First-principles data

With r2SCAN, we obtain for LiGe2N3 [Cmc21] a theoretical least direct gap of 1.14 eV. In experiments on LiGe2N3 (Cmc21), the band gap is 4.16 eV.
With HSE06, we obtain for alpha-RbN3 a theoretical least direct gap of 5.60 eV.
With HSE06, we obtain for Sb3S4Cl [C2/m] a theoretical least direct gap of 0.95 eV and a theoretical band gap with spin-orbit coupling of 0.42 eV.
With HSE06, we obtain for Nb3K2Br9 [C2/m] a theoretical least direct gap of 1.47 eV.
With HSE06, we obtain for LuAgCd2Te4 [I-42m] a theoretical least direct gap of 2.27 eV.
With HSE06, we obtain for PtSe2 [R-3m] a theoretical least direct gap of 1.39 eV.
With HSE06, we obtain for Cs2O2 [Immm] a theoretical least direct gap of 3.29 eV.
With HSE06, we obtain for HfI2 [P21/m] a theoretical least direct gap of 0.90 eV.